First-principles data

trigonal Te(0001) surface (P3121, #152), thickness t = 9.9 Å / HSE06+D3(BJ) / theoretical E_gap 0.00 eV [experimental value: bulk Te (P3121): band gap = 0.33 eV (298 K)]
monoclinic HfSi3O8 (P2/m, #10), N_O (site 2 of 4), 6.25% N substitution / rSCAN / net spin magnetic moment per cell 1 Bohr magnetons / largest atomic spin magnetic moment 0.517 Bohr magnetons
rhombohedral Ga2Se2Te (R-3m, #166) / rev-vdW-DF2 / unit cell dimension a 3.806 Å / lattice constant c 28.44 Å / mass per unit volume 5.934 g/cm3 / mean NN distance 2.616 Å / average spacing between adjacent layers 9.481 Å
C1b MnPtSn, Ir_Pt, 25% Ir substitution / PBE / DOS within ~0.4 eV of EF 0.649 states/eV per atom / spin polarization ratio near the Fermi energy -18.59 % / net spin magnetic moment per cell 14.09 Bohr magnetons / largest atomic spin magnetic moment 3.611 Bohr magnetons
tetragonal In2GaAlN4 (indium gallium aluminum nitride) (I-4, #82), biaxially strained by +1.5% in the (001) plane / PBEsol / unit cell dimension a 4.803 Å / lattice constant c 9.099 Å
monoclinic BaSrF2ClI (Pm, #6) / PBEsol / unit cell dimension a 7.998 Å / b 4.269 Å / lattice constant c 8.561 Å / lattice angle β of the conventional cell 90.05 degrees
MgZn2O3 (P3m1), neutral O vacancy (site 2 of 6), 36-atom cell, from the pure elements / revPBE (remark: doubtful: it includes the strain energy of another functional's geometry) / defect formation energy 3.29 eV
GaAs (gallium arsenide), (110) surface, thickness t = 8.1 Å / HSE06@PBE / ionization potential (IP) 5.33 eV [experimental value: ionisation energy = 5.56 eV ((110) face)]
MoFe2B4 (Immm), (001) surface, 12.5 Å film / r2SCAN / total magnetic moment per atom 0.42 μ_B/atom
orthorhombic Ga5As4Sb(100) surface (Imm2, #44), thickness t = 8.2 Å / PBE / ionization potential (IP) 4.71 eV
monoclinic Ba2Sr2MoRuO8 (C2, #5) / AM05 / theoretical ε(lowest unoccupied) − ε(highest occupied) 0.152 eV
orthorhombic In2Ga4P3Sb3 (Pmm2, #25) / PBEsol / DOS within ~0.4 eV of EF 0.053 states/eV per atom
tetragonal SiAl2 (I4/mmm, #139), Ni_Al, 1-in-18 replacement / LDA (remark: doubtful: it includes the strain energy of another functional's geometry) / substitutional energy -0.97 eV
AgSe (F-43m) / PET-MAD-S 1.6 (machine-learned potential) / volume per atom 25.7 Å³ per atom
trigonal PtSeTe (P3m1, #156), 2D sheet, 1 layer thick / PBE+D3(BJ) / DOS within ~0.2 eV of EF 0.307 states/eV per atom
delta′-Ti2N(110) surface, thickness t = 7.3 Å / PBEsol / mean NN distance 1.986 Å / slab thickness between the outermost nuclei 5.714 Å / minimum interatomic distance 1.913 Å